Simulation summary

Q: What does hybrid DFT (HSE06) give for CSbTa₆ in R3̄, no. 148?
A: The ΔEf is -0.17 eV atom⁻¹.

Task: estimate the AM05 result for MgTiZnGa in Pmmm.
Answer: ΔEf -0.28 eV atom⁻¹

Q: What does rSCAN give for Ag3Ga in Pm-3m (+0.8% biaxial strain in the (111) plane)?
A: The density of electronic states g(E) within roughly 0.2 eV on either side of the Fermi level is 0.304 states/eV per atom and the Fermi velocity averaged over the Fermi surface is 11.82 10⁵ m/s.

Q: What does DFT (PBEsol) give for GeSSe in I212121?
A: The ΔEf is -0.28 eV atom⁻¹.

Q: What does DFT (PBEsol) give for wurtzite BeS in P63mc?
A: The volume per atom is 14.2 A^3/atom.

Task: estimate the DFT (r2SCAN) result for AlGaN₂ in R3m, no. 160.
Answer: a-axis lattice constant 3.137 Å, c 15.37 Å, ρ 4.742 g cm⁻³, average nearest-neighbor distance 1.902 Å, smallest first-neighbour distance of nitrogen 1.883 Å and maximum distance from N to its first-shell neighbors 1.961 Å

Q: What does HSE06+BSE give for F₆ZnZr in R3̄, no. 148 (-0.8% axial strain in the [0001] direction)?
A: The exciton binding energy (lowest direct state) is 2.614 eV, the lowest optically allowed excitonic transition energy is 6.572 eV and the BSE refractive index at 589 nm is 1.532.

Task: estimate the hybrid DFT (HSE06) result for CuGa₃Sb₂Te₂ in P4̄m2, no. 115.
Answer: volume per atom 28.3 A^3/atom

Q: What does optPBE-vdW give for AgIn4AlSe8 in P-42m (remark: without LO-TO splitting)?
A: The top zone-centre optical mode is 340 1/cm.

Q: What does PET-OMAD-S (machine-learned potential) give for Al7As2Sb5 in R3m (+2% uniaxial strain along [11-20], other dimensions held)?
A: The strain-induced change in total energy is 3.272 meV per atom and the stress along the uniaxial loading direction (positive for tension) is 1.887 GPa.

Q: What does SG4 give for BaO₃Pd in P6₃22, no. 182?
A: The mh* (harmonic average over directions) is 2.088 m_0, the GH is 34.03 GPa, the E_Hill is 90.63 GPa, the elastic stiffness coefficient c11 is 113.5 GPa and the elastic stiffness coefficient c12 is 68.95 GPa.

Q: What does hybrid DFT (HSE06) give for BeTe₄Zn₃ in P4̄m2, no. 115?
A: The computed VBM–CBM gap is 2.68 eV.

Task: estimate the DFT (r2SCAN) result for LuCoIrGe2 in I-4m2 (on the lattice of LaCoIrGe2).
Answer: density of electronic states g(E) within roughly 0.2 eV on either side of the Fermi level 0.383 states/eV per atom

Q: What does PET-OMat-S (machine-learned potential) give for rhombohedral BiFeO₃?
A: The lowest optical phonon frequency at Γ (imaginary shown as negative) is 85.70 1/cm.

Task: estimate the DFT (PBEsol) result for LiNbO3-type O₃SnZn.
Answer: lowest optical phonon frequency at Γ (imaginary shown as negative) 108.9 1/cm

Task: estimate the MACE-MPA-0 (machine-learned potential) result for MgRhZr in P4/nmm, no. 129.
Answer: volume per atom 18.3 A^3/atom

Task: estimate the DFT (PBEsol) result for Cd3ZnTe3S in Pmm2 (+2% uniaxial strain along [001], other dimensions held).
Answer: strain-induced change in total energy 2.133 meV per atom and stress along the uniaxial loading direction (positive for tension) 1.138 GPa

Q: What does DFT (r2SCAN) give for AlSc₂Zn in P4/mmm, no. 123 (+2% equibiaxial strain in (110))?
A: The lowest optical phonon frequency at Γ (imaginary shown as negative) is 146.1 1/cm.

Task: estimate the PET-OMat-S (machine-learned potential) result for HfP₂V₃ in I4mm, no. 107.
Answer: lowest optical phonon frequency at Γ (imaginary shown as negative) 118.0 1/cm

Q: What does DFT (PBEsol) give for Ta3InC in Cmcm (remark: without LO-TO splitting)?
A: The top zone-centre optical mode is 723 1/cm.

Q: What does DFT (r2SCAN) give for ClHIn in I4/mmm, no. 139?
A: The a-axis lattice constant is 4.321 Å, the ρ is 3.093 g cm⁻³ and the average nearest-neighbor distance is 2.112 Å.

Q: What does DFT (r2SCAN) give for As₂B₄InP₃ in R3m, no. 160 (6 GPa)?
A: The density of electronic states g(E) within roughly 0.2 eV on either side of the Fermi level is 0.141 states/eV per atom.

Task: estimate the DFT (PBEsol) result for Na3AsS4 in Pmn21 (remark: without LO-TO splitting).
Answer: top zone-centre optical mode 415 1/cm

Task: estimate the PET-OMat-S (machine-learned potential) result for Ba2BiNbO6 in R-3 (+1% biaxial strain in the (0001) plane).
Answer: volume per atom 16.5 A^3/atom

Task: estimate the LDA (VWN) result for ZnAl2Se4 in I-42m (+2% biaxial strain in the (110) plane).
Answer: computed smallest valence-to-conduction band gap at the same k-point 1.612 eV
In the lab, unstrained ZnAl2Se4 (I-4) shows a band gap of 3.52 eV (13 K, optical energy gap).

Task: estimate the PET-OMat-S+D3(BJ) (machine-learned potential) result for rock-salt CaO (+1.5% axial strain in the [110] direction).
Answer: strain-induced change in total energy 1.696 meV per atom and stress along the uniaxial loading direction (positive for tension) 2.654 GPa

Task: estimate the hybrid DFT (HSE06) result for MoNV in P4/nmm, no. 129.
Answer: lowest optical phonon frequency at Γ (imaginary shown as negative) 129.3 1/cm

Task: estimate the DFT (PBEsol) result for Br₃FK₂V in Immm, no. 71 (remark: not the ground state).
Answer: volume per atom 25.7 A^3/atom

Task: estimate the DFT (r2SCAN) result for monoclinic O₃Y₂ (+1.12% [100]/[010] shear strain).
Answer: total (electronic + ionic) dielectric constant 20.6
Experimentally, unstrained O3Y2 (cubic, Ia-3) has a static permittivity of 15.

Task: estimate the PBE0-1/3 result for O₃S in P2₁/c, no. 14 (+1% equibiaxial strain in (010)).
Answer: computed VBM–CBM gap 9.24 eV

Q: What does DFT (LDA) give for InOSe₂Y in P4/nmm, no. 129?
A: The ΔEf is -1.92 eV atom⁻¹.

Task: estimate the hybrid DFT (HSE06) result for BaMgBiH in P4/nmm.
Answer: bulk modulus B 31 GPa